At the PBE+U level, Cs2Tl2MnO4 [P21/m] shows a volume per atom of 23.6 Å³ per atom. According to r2SCAN, HgIn [R-3m] (+2.4% biaxial strain in the (0001) plane) (remark: doubtful: the k-mesh, or the interpolation on it, may be too coarse) has a volume per atom of 26.1 Å³ per atom. Experiment gives unstrained HgIn (R-3m) a volume of 24.34 Å³/atom (diffraction). At the r2SCAN level, NbTi3O8 [C2/m] (+2.4% biaxial strain in the (100) plane) shows a volume per atom of 11.0 Å³ per atom. At the rigid-ion Morse (force field) level, ordered Ge0.25Si0.75O2 [C2] (-0.75% biaxial strain in the (001) plane) shows a volume per atom of 14.2 Å³ per atom. According to PBE, Si2CGe [P-4m2] has a volume per atom of 15.4 Å³ per atom. At the PBE level, rock-salt ScAs [Fm-3m] (+2% biaxial strain in the (001) plane) shows a volume per atom of 21.4 Å³ per atom. Experiment gives unstrained ScAs (Fm-3m) a volume of 20.39 Å³/atom (diffraction). At the PET-OMat-S (machine-learned potential) level, ordered Sn0.5Si0.5O2 [Cmmm] (-2% biaxial strain in the (001) plane) shows a volume per atom of 10.0 Å³ per atom. At the PBEsol level, rhombohedral YOF [R-3m] shows a volume per atom of 12.8 Å³ per atom. Measurements on YOF (R-3m) find a volume of 13.10 Å³/atom (diffraction). According to vdW-DF-cx, CoAgBi4 [P21/c] has a volume per atom of 25.6 Å³ per atom. At the LDA level, ordered Ti1.5Zr0.5N [Amm2] (at 15 GPa) shows a volume per atom of 11.9 Å³ per atom. At the PBEsol level, Mo2PtCo [P3m1] shows a volume per atom of 14.1 Å³ per atom. According to PBEsol, Zn5HgS3Te3 [P3m1] has a volume per atom of 24.5 Å³ per atom. According to revTPSS, Ba2ZrTiO6 [P4/mmm] has a volume per atom of 13.9 Å³ per atom. According to PET-MAD-S 1.6 (machine-learned potential), Al3P2As [P3m1] has a volume per atom of 21.3 Å³ per atom. At the PW91 level, rock-salt zirconium(III) nitride (-1% uniaxial strain along [110]) shows a volume per atom of 12.2 Å³ per atom. Experimentally, unstrained ZrN (Fm-3m) has a volume of 11.99 Å³/atom (diffraction). At the PBEsol level, PdPtI4 [Pc] shows a volume per atom of 31.3 Å³ per atom. At the PBE level, Ti2Si2N4SO [Cm] (-1% biaxial strain in the (001) plane) shows a volume per atom of 13.2 Å³ per atom. At the PET-OMat-S (machine-learned potential) level, Ge3Si3N8 [Imm2] (-3% uniaxial strain along [100]) shows a volume per atom of 9.1 Å³ per atom. According to PBEsol, Zn2Hg2SeTe3 [Pm] has a volume per atom of 29.8 Å³ per atom. At the r²SCAN+D3(BJ)-ATM level, Ba3Zr2S7 [I4/mmm] (-2.4% biaxial strain in the (001) plane) shows a volume per atom of 25.7 Å³ per atom. As measured, unstrained Ba3Zr2S7 (I4/mmm) has a volume of 26.55 Å³/atom (295 K, diffraction). According to PBEsol, LiScN2I2 [P21/c] has a volume per atom of 27.0 Å³ per atom. According to PBEsol, LaCdGe [P-6m2] has a volume per atom of 25.5 Å³ per atom. According to LDA, wurtzite aluminium antimonide has a volume per atom of 28.4 Å³ per atom. When AlSb (F-43m) is measured, the volume is 28.86 Å³/atom (diffraction). At the PET-OMAD-S+D3(BJ) (machine-learned potential) level, Mg3PAs [Cmme] shows a volume per atom of 21.5 Å³ per atom. According to r²SCAN+rVV10, AlB5P6 [Amm2] (at 1.5 GPa) has a volume per atom of 16.5 Å³ per atom. At the PBEsol level, Pb2HfSnO6 [I4mm] (at 4 GPa) shows a volume per atom of 13.6 Å³ per atom. At the PBEsol level, triiron carbide (Fe3C) [Pnma] (-0.75% biaxial strain in the (100) plane) shows a volume per atom of 9.0 Å³ per atom. When unstrained Fe3C (Pnma) is measured, the volume is 9.67 Å³/atom (120 K, diffraction). According to PBE+D3(BJ), Sn4S5Te3 [Cm] (+3% biaxial strain in the (100) plane) has a volume per atom of 26.6 Å³ per atom. At the PBE+D3(BJ) level, BiSbAs2Cl2 [P-6m2] shows a volume per atom of 23.5 Å³ per atom. At the PBE level, KCuMoN2 [P-4m2] shows a volume per atom of 16.7 Å³ per atom. At the PET-MAD-S 1.6 (machine-learned potential) level, 413 MAX phase Ti4AlN3 shows a volume per atom of 11.3 Å³ per atom. As measured, it has a volume of 11.33 Å³/atom (diffraction). According to r2SCAN, D019 trititanium aluminide (-2.25% biaxial strain in the (0001) plane) has a volume per atom of 16.0 Å³ per atom. When unstrained Ti3Al (P63/mmc) is measured, the volume is 16.72 Å³/atom (300 K, diffraction).